V$_{2}$Ag$_{2}$MgBaO$_{8}$ (P$\bar{3}$) by HSE06 hybrid DFT -> volume 13.7 Å3/atom
Ti$_{2}$HfO (Cmmm) by BEEF-vdW -> electronic DOS in a window of about ±0.2 eV centered on the Fermi energy 0.513 states/eV per atom, average Fermi velocity 3.381 10⁵ m/s
Cd$_{3}$Mg$_{2}$S$_{4}$Se (R3m), +0.75% biaxial strain in the (10-10) plane by r2SCAN meta-GGA -> volume 25.1 Å3/atom
In$_{2}$Co$_{6}$CN (Fm$\bar{3}$m) by HSE12s -> theoretical E$_{g}$ 0.00 eV
Ti2N2O (Cmc21) by r2SCAN meta-GGA (remark: without LO-TO splitting) -> highest-frequency Γ mode without LO–TO splitting 879 1/cm
AlTe (Fm$\bar{3}$m), -1.5% uniaxial strain along [001] by DFT-LDA -> frequency of the lowest Γ-point optical mode (negative values denote imaginary frequencies) 141.1 1/cm
BiNa$_{2}$Cs (Fm$\bar{3}$m) by AM05 -> volume 34.4 Å3/atom
Bi$_{2}$Sb$_{2}$S$_{3}$Te$_{3}$ (R$\bar{3}$m) by TM (remark: doubtful: it includes the strain energy of another functional's geometry) -> ΔE$_{f}$ -0.28 eV atom⁻¹
Cu$_{2}$LuLaO$_{2}$Se$_{2}$ (P4mm), -2.4% uniaxial strain along [100], other dimensions held by r2SCAN meta-GGA -> static dielectric constant κ 18.8
AlGa$_{2}$As$_{3}$ (I$\bar{4}$m2), -1% biaxial strain in the (001) plane by GGA-PBEsol (remark: without LO-TO splitting) -> highest-frequency Γ mode without LO–TO splitting 379 1/cm
Co$_{3}$Ti (R$\bar{3}$m) by EAM (force field) -> volume 12.6 Å3/atom; vs measured: Co3Ti (Pm-3m): volume = 11.38 Å³/atom (diffraction)
SnMgP$_{2}$O$_{8}$ (C2/m), -1% biaxial strain in the (100) plane by r2SCAN meta-GGA -> maximum first-shell bond length around magnesium 2.178 Å, lattice strain perpendicular to the (100) planes 0.644 %
Al$_{2}$Ga$_{4}$N$_{4}$SbP (Cm), +1.5% biaxial strain in the (100) plane by DFT-LDA -> electronic DOS in a window of about ±0.4 eV centered on the Fermi energy 0.112 states/eV per atom
Zr$_{3}$ZnN (Pmmm) by GAM -> electronic DOS in a window of about ±0.2 eV centered on the Fermi energy 0.599 states/eV per atom
Zn$_{3}$CdSSe$_{3}$ (Cm) by GGA-PBEsol -> bulk modulus 64 GPa
MgB$_{2}$GeO$_{6}$ (R$\bar{3}$), +1.5% biaxial strain in the (11-20) plane by HISS+SOC -> theoretical E$_{g}$ 7.51 eV
wurtzite BP (P6$_{3}$mc) by HSE06 hybrid DFT -> theoretical E$_{g}$ 1.69 eV; vs measured: BP (F-43m): band gap = 2.0 eV (300 K)
CdHg2In3Sb3S3 (Cm) by DFT-LDA (remark: doubtful: it includes the strain energy of another functional's geometry) -> ΔE$_{f}$ -0.20 eV atom⁻¹
half-Heusler FeNbSb, -2% biaxial strain in the (001) plane by GLLB-SC -> theoretical E$_{g}$ 1.14 eV; vs measured: unstrained FeNbSb (F-43m): band gap = 0.51 eV (at an unstated temperature, from high-temperature transport measurements)
NbHf$_{3}$C$_{4}$ (Cmmm) by DFT-LDA -> electronic DOS in a window of about ±0.2 eV centered on the Fermi energy 0.218 states/eV per atom
GaIn$_{4}$As$_{5}$ (Imm2), -1% uniaxial strain along [100] by PET-OMAD-S (machine-learned potential) -> frequency of the lowest Γ-point optical mode (negative values denote imaginary frequencies) 42.77 1/cm
1T-TaTe$_{2}$ (P$\bar{3}$m1) by rVV10 -> a 3.752 Å, c-axis length 6.929 Å, density 8.574 g/cm³, mean nearest-neighbour distance 2.834 Å; vs measured: TaTe2 (P-3m1): a = 3.7 Å (film, 1 layer, RHEED at room temperature); TaTe2 (phase not stated): density = 9.4 g/cm³ (monoclinic)
WTa$_{2}$N$_{3}$ (R32) by r2SCAN meta-GGA -> volume 10.6 Å3/atom
Ir$_{3}$Mg (Imm2), at 3 GPa by GGA-PBEsol (remark: without LO-TO splitting) -> highest-frequency Γ mode without LO–TO splitting 354 1/cm
Sr$_{3}$SSe$_{2}$ (P$\bar{3}$m1), +0.5% uniaxial strain along [1-100] by HSE06 hybrid DFT -> mean transverse strain ε$_{trans}$ -0.126 %
Ga$_{5}$In$_{2}$Sb$_{4}$As$_{3}$ (Cm) by MS0 (remark: doubtful: it includes the strain energy of another functional's geometry) -> ΔE$_{f}$ -0.19 eV atom⁻¹
RhY$_{3}$Mg$_{3}$Si$_{2}$ (P$\bar{6}$2m) by HSE06 hybrid DFT -> electronic DOS in a window of about ±0.2 eV centered on the Fermi energy 0.387 states/eV per atom
MgLiP (R$\bar{3}$m) by PET-OMAD-S+D3(BJ) (machine-learned potential) -> frequency of the lowest Γ-point optical mode (negative values denote imaginary frequencies) 144.6 1/cm, average κ$_{L}$ at 300 K 7.816 W/mK, lattice thermal conductivity perpendicular to the c axis at 300 K 8.669 W/mK, lattice thermal conductivity parallel to c (300 K) 6.110 W/mK, direction-averaged lattice contribution to the thermal conductivity at 300 K with every element isotopically pure 7.979 W/mK
T′-CuLa$_{2}$O$_{4}$, +2% biaxial strain in the (001) plane, other dimensions held by vdW-DF3-opt1 -> electronic DOS in a window of about ±0.2 eV centered on the Fermi energy 0.163 states/eV per atom, strain energy per atom 11.98 meV per atom, ⟨σ$_{∥}$⟩ (tension positive) 6.916 GPa
TaNiCo4 (F-43m) by GGA-PBEsol -> volume 11.4 Å3/atom
MgBa$_{3}$O$_{4}$ (Pm$\bar{3}$m) by rigid-ion Morse (force field) -> θ$_{D}$ from the mean sound velocity 303.8 K
ZnAlAsS (R3m), -1.2% biaxial strain in the (0001) plane by MS-B86bl -> strain energy per atom 2.924 meV per atom, ⟨σ$_{∥}$⟩ (tension positive) -1.914 GPa